Computed values

SevenNet-0 (machine-learned potential) predicts that ZrHfN in Cmmm, orthorhombic has a ΔE_f of -1.26 eV per atom.

PBEsol predicts that a neutral Sc-site vacancy (site 2 of 2) in InSc3N4 in P4/mmm, tetragonal (32-atom cell) has an average nearest-neighbor outward relaxation at the defect site of 0.132 angstrom and a displacement d_max of the most displaced host atom of 0.151 angstrom.

PBE+D3 predicts that Cd substituting for In in Ga3InSe4 in P3m1, trigonal (1 in 4) has a calculated max. energy gap near E_F of 0.414 eV and a calculated HOMO-LUMO gap of 0.000 eV.

PBEsol gives the (110) surface of SnSiO4 in C2221 (5.1 Å film) a calculated E_g of 2.72 eV.

r2SCAN predicts that In2La6CO in P4/mmm, tetragonal has a near-Fermi-level density of states (DOS, window half-width ≈ 0.4 eV) of 0.552 states/eV per atom.

PBEsol predicts that Sr5SbP2O12 in P2/m has a cell volume per atom of 12.4 A^3/atom.

PBEsol gives the (010) surface of MgCd3S2Se2 in Cm (4.2 Å film) a ⟨d_NN⟩ of 2.453 angstrom, a slab thickness between the outermost nuclei of 2.721 angstrom and a shortest interatomic contact of 2.386 angstrom.

r2SCAN gives ferroelectric orthorhombic ZrO2 a cell volume per atom of 11.4 A^3/atom. Experimentally, it has a volume of 11.28 Å³/atom (diffraction).

PBEsol predicts that a neutral O-site vacancy (site 5 of 10) in kyanite (Al2SiO5) (32-atom cell, from the pure elements) has an energy of formation of 6.96 eV.

PBE predicts that N substituting for O (site 1 of 8) in ZnMgO2 in P3m1, trigonal (4.17% N) has a net magnetic moment of the simulation cell (spin only) of 1 μ_B.

PBEsol predicts that W4Nb in I4/mmm, tetragonal has a near-Fermi-level density of states (DOS, window half-width ≈ 0.4 eV) of 0.412 states/eV per atom.

HSE06@PBE predicts that a (10-10)-oriented YLaO3 surface in R32, rhombohedral (5.2 Å film) has a conduction band minimum below the vacuum level of 1.51 eV.

PBEsol predicts that a (010)-oriented Au2O3 surface in Fdd2, orthorhombic (9.7 Å film) (remark: doubtful: it includes the strain energy of another functional's geometry) has a γ_surf of 1.52 J m⁻².

PBEsol predicts that the (001) surface of Hf2NbN3 in Cmcm (4.5 Å film) has an E_vac − E_F of 3.17 eV.

SevenNet-l3i5 (machine-learned potential) gives the (010) surface of TiMoP2 in Imm2 (9.8 Å film) a γ_surf of 2.05 J m⁻².

PW91 gives a (11-20)-oriented GaIn2SbAs2 surface in P3m1, trigonal (4.3 Å film) (remark: doubtful: it includes the strain energy of another functional's geometry) a γ_surf of 0.31 J m⁻².

r2SCAN+D3(BJ) gives Sn substituting for Al (site 5 of 6) in Al6As4PSb in Cm (1 in 12) (remark: doubtful: it includes the strain energy of another functional's geometry) an energy of substitution of 1.80 eV.

PBE predicts that a neutral Se-site vacancy in a sheet of HfSSe (36-atom cell) has a vertical distance between the top and bottom atoms of 3.240 angstrom, an average nearest-neighbor outward relaxation at the defect site of 0.376 angstrom and a displacement d_max of the most displaced host atom of 0.377 angstrom.

PBE gives a (100)-oriented NiPdGe2 surface in Pmn2_1, orthorhombic (5.3 Å film) (remark: doubtful: it includes the strain energy of another functional's geometry) a γ_surf of 1.18 J m⁻².

PBE predicts that MoHfN2 in P-6m2, hexagonal has a cell volume per atom of 11.0 A^3/atom.

PBE0@PBE gives a (11-20)-oriented AlYN2 surface in P3m1, trigonal (8.6 Å film) an E_vac − E_VBM of 5.02 eV.

AM05 predicts that a (110)-oriented Ni3Co2Fe surface in P4mm, tetragonal (6.9 Å film) has a calculated E_g of 0.00 eV.

PBEsol gives fcc Au a cell volume per atom of 17.3 A^3/atom. Measurements on it find a volume of 16.88 Å³/atom (293 K, diffraction).

PBEsol predicts that a (010)-oriented AlGa2N3 surface in Immm, orthorhombic (6.2 Å film) has an E_vac − E_VBM of 4.59 eV.